Computed values

1. Sn2Si3C4Ge (P3m1): LDA near-Fermi-level density of states (DOS, window half-width ≈ 0.2 eV) 0.104 states/eV per atom
2. SrAu4ZnIn (I-4m2): SevenNet-l3i5 (machine-learned potential) isotropic shear modulus μ (Hill approximation) 11.97 GPa, modulus of elasticity (Hill average) 34.18 GPa, c11 93.99 GPa, c12 74.96 GPa, c13 62.37 GPa, c33 124.0 GPa
3. ScInSSe (R3m): r2SCAN hole effective mass m_h* harmonically averaged over directions 0.312 m₀
4. InGa4P2Bi3 (R3m): HSE12 near-Fermi-level density of states (DOS, window half-width ≈ 0.2 eV) 0.030 states/eV per atom
5. MgCdZn3S5 (R3m), -1% strain applied along the [1-100] axis: PBEsol E(ε) − E(0) 0.468 meV atom⁻¹, uniaxial stress (tension positive) -0.710 GPa
6. SrThF6 (R-3): r2SCAN density 3.568 g/cc, average nearest-neighbor distance ⟨d_NN⟩ 2.260 Å, a-axis lattice constant 6.584 Å, c 16.13 Å, mean bond length between the F site and its 2 nearest neighbours 2.328 Å
7. Cd5S2Se3 (R3m), biaxially strained by +0.5% in the (0001) plane: PBEsol (remark: without LO-TO splitting) top zone-centre optical mode 285 cm⁻¹
8. Cs2NaSbSe4 (I-42m): MACE-MPA-0+D3(BJ) (machine-learned potential) isotropic shear modulus μ (Hill approximation) 7.11 GPa, modulus of elasticity (Hill average) 18.83 GPa, c11 36.20 GPa, c12 9.68 GPa, c13 6.62 GPa, c33 42.17 GPa
9. SrZn2In (F-43m): vdW-DF3-opt2 (remark: without LO-TO splitting) top zone-centre optical mode 159 cm⁻¹
10. Ti2Cu2Si2AsP (P4mm): PBEsol near-Fermi-level density of states (DOS, window half-width ≈ 0.2 eV) 0.290 states/eV per atom, isotropic shear modulus μ (Hill approximation) 87.14 GPa, modulus of elasticity (Hill average) 217.5 GPa, c11 270.2 GPa, c12 109.2 GPa, c13 92.28 GPa
11. NiZnSi (Imma), on the lattice of NiZnGa: PBEsol magnetic moment per atom 0.0 μB/atom
12. CaYPt2 (C2): PBEsol near-Fermi-level density of states (DOS, window half-width ≈ 0.4 eV) 0.454 states/eV per atom
13. Ba2Ni3 (P-3m1): HISS near-Fermi-level density of states (DOS, window half-width ≈ 0.4 eV) 0.599 states/eV per atom
14. AuSnSb2 (Cmmm), under 0.5 GPa pressure: rev-vdW-DF2 (remark: doubtful) near-Fermi-level density of states (DOS, window half-width ≈ 0.2 eV) 0.493 states/eV per atom
15. Li2Bi2O2SSe (P4mm): r²SCAN+D3(BJ) (remark: doubtful) hole effective mass m_h* harmonically averaged over directions 0.789 m₀
16. fluorite calcium difluoride, under +3.38% shear between [110] and [001]: AM05 theoretical minimum direct energy gap 7.552 eV [observed: unstrained CaF2 (Fm-3m): smallest direct gap 12.1 eV (far-UV reflectance)]
17. Na2HgSe2 (I4/mmm): PBEsol static relative permittivity 8
18. W2Ga (I4/mcm): HSE12s theoretical band gap 0.0 eV
19. CsAgSe (P6_3/mmc): r²SCAN+D3(BJ) (remark: doubtful: it includes the strain energy of another functional's geometry) ΔE_f -0.8 eV per atom
20. NbTi5C6 (P-3m1), +3% strain along [0001], no Poisson relaxation: HISS near-Fermi-level density of states (DOS, window half-width ≈ 0.4 eV) 0.142 states/eV per atom, E(ε) − E(0) 16.79 meV atom⁻¹, uniaxial stress (tension positive) 17.41 GPa
21. Ca2SnPtO6 (C2/m): r2SCAN K_0 158 GPa
22. Ni5GaAs (P4/mmm): optB86b-vdW ΔE_f -0.3 eV per atom
23. RbNaMgO2 (C2/c), +3% biaxial strain in the (001) plane, other dimensions held: r2SCAN (remark: without LO-TO splitting) top zone-centre optical mode 531 cm⁻¹
24. K4Se3S (P3m1): PBE0 lowest ω_opt(Γ) (< 0 if imaginary) 41.50 cm⁻¹